{"compound": "hexagonal lithium peroxide", "system": "point defect Hf_{Li} (site 2 of 2), site fraction 1/16", "method": "DFT-PBEsol", "net spin moment of the cell [μB]": 3.001, "largest spin moment on one atom [μB]": 0.344}
{"compound": "tin arsenide", "space_group": "P63/mmc, No. 194", "system": "(10-10) slab, 3.4 Å thick", "method": "DFT-HSE06", "density of states within about 0.2 eV of the Fermi level [states/eV per atom]": 0.398}
{"compound": "BiSb2GaSe6", "system": "two-dimensional structure", "method": "DFT (LDA)", "theoretical widest gap near the Fermi level [eV]": 0.461, "theoretical gap between filled and empty levels [eV]": 0.461}
{"compound": "Cu2Hg4Al2TeSe7", "space_group": "Pm, No. 6", "method": "DFT (LDA)", "remark": "doubtful: it includes the strain energy of another functional's geometry", "energy of mixing from CuHg2AlTe4 and CuHg2AlSe4 in the Pmn21 structure [meV/atom]": 8.256}
{"compound": "In4GaP4As", "space_group": "Imm2, No. 44", "method": "DFT-PBEsol", "lattice constant a [Å]": 4.119, "lattice constant b [Å]": 4.120, "lattice constant c [Å]": 29.22, "density [g/cm³]": 4.875, "mean distance to the nearest neighbour [Å]": 2.508, "shortest distance between two atoms [Å]": 2.414}
{"compound": "Fe6Co", "space_group": "R-3", "method": "EAM (force field)", "volume [Å³/atom]": 11.6}
{"compound": "zinc selenide", "space_group": "R3m, No. 160", "system": "(11-20) slab, 4.0 Å thick", "expt.": "bulk ZnSe (F-43m): band gap = 2.7 eV (bulk)", "method": "DFT-HSE06", "theoretical band gap [eV]": 3.57}
{"compound": "TiV3Ru8Ni4", "space_group": "I4/mmm, No. 139", "method": "DFT-r2SCAN", "energy of formation [eV/atom]": -0.21}
{"compound": "BaPdSiGe2", "space_group": "I4mm, No. 107", "system": "(100) slab, 9.0 Å thick", "method": "DFT (LDA)", "remark": "doubtful: it includes the strain energy of another functional's geometry", "surface energy [J/m2]": 0.96}
{"compound": "In2SnBr2I2", "space_group": "C2/m", "method": "DFT-r2SCAN", "remark": "doubtful", "hole mass (harmonic mean over directions) [m_e]": 0.764}
{"compound": "Ti2TaRu4Al", "space_group": "R3m, No. 160", "system": "point defect Ti_{Al}[0], 32-atom supercell, elemental reference states", "method": "DFT-HSE06", "remark": "doubtful: it includes the strain energy of another functional's geometry", "defect formation energy [eV]": 0.94}
{"compound": "Ge2Sb4Se3Te5", "space_group": "Cm, No. 8", "system": "point defect P_{Se} (next to 3 Sb), site fraction 1/9", "method": "r2SCAN+rVV10", "lattice constant a [Å]": 7.143, "lattice constant b [Å]": 4.143, "lattice constant c [Å]": 27.23, "mean distance from the doped site to its 3 nearest neighbours [Å]": 2.646, "change in volume per atom [%]": -1.561}
{"compound": "MgHg2Zn2Te5", "space_group": "Imm2, No. 44", "method": "DFT-r2SCAN", "hole mass (harmonic mean over directions) [m_e]": 0.200}
{"compound": "PdTl2Br2Cl4", "space_group": "I4/mmm, No. 139", "system": "(100) slab, 10.4 Å thick", "method": "DFT-PBEsol", "electron affinity [eV]": 6.11}
{"compound": "TaMoN", "space_group": "P4/nmm", "system": "Sb substituting for Mo, 1 in 8", "method": "MACE-MPA-0 (machine-learned potential)", "substitution energy [eV]": 2.18}
{"compound": "Ba2Au3AgGa4", "space_group": "C222, No. 21", "system": "point defect La_{Ba}, site fraction 1/6", "method": "DFT-PBEsol", "lattice constant a [Å]": 6.435, "lattice constant b [Å]": 6.484, "lattice constant c [Å]": 10.45, "mean distance from the doped site to its 18 nearest neighbours [Å]": 3.490, "change in volume per atom [%]": -1.512}
{"compound": "zinc molybdate", "space_group": "P21/c, No. 14", "system": "point defect Nb_{Mo}, site fraction 1/4", "expt.": "ZnMoO4 (P2/c): optical gap = 3.17 eV (at an unstated temperature, by optical absorption, on a powder of microcrystals)", "method": "DFT-HSE06", "theoretical widest gap near the Fermi level [eV]": 4.675, "theoretical gap between filled and empty levels [eV]": 0.736, "net spin moment of the cell [μB]": 1, "largest spin moment on one atom [μB]": 0.412}
{"compound": "Fe2Co", "space_group": "Fmmm, No. 69", "method": "DFT-PBEsol", "theoretical band gap [eV]": 0.00}
{"compound": "GdBiSO2", "space_group": "Cm, No. 8", "method": "MACE-MPA-0 (machine-learned potential)", "remark": "doubtful: the cell and its end members may not have kept one structure", "energy of mixing from GdBiO3 and GdBiS3 in the Cm structure [meV/atom]": 93.16}
{"compound": "Cd7HgS6Te2", "space_group": "P3m1, No. 156", "system": "point defect V_{S}[0] (site 2 of 6), 48-atom simulation cell", "method": "DFT-PBEsol", "theoretical gap between filled and empty levels [eV]": 0.000}
{"compound": "RbLiTe", "space_group": "P4/nmm, No. 129", "system": "point defect Ba_{Rb}, site fraction 1/16", "method": "DFT-PBEsol", "remark": "doubtful", "net spin moment of the cell [μB]": 0.250, "largest spin moment on one atom [μB]": 0.060}
{"compound": "Hf3S4Te2", "space_group": "P3m1, No. 156", "system": "point defect Zr_{Hf} (site 2 of 3), site fraction 1/12", "method": "rVV10", "substitution energy [eV]": -0.07}
{"compound": "CsSrBr3", "space_group": "R3c", "system": "(11-20) surface, 16.7 Å film", "method": "PBEsol+D3(BJ)", "ionization energy [eV]": 6.39}
{"compound": "Ti8SnGeN4O2", "space_group": "Imm2, No. 44", "method": "DFT-PBEsol", "bulk modulus [GPa]": 200}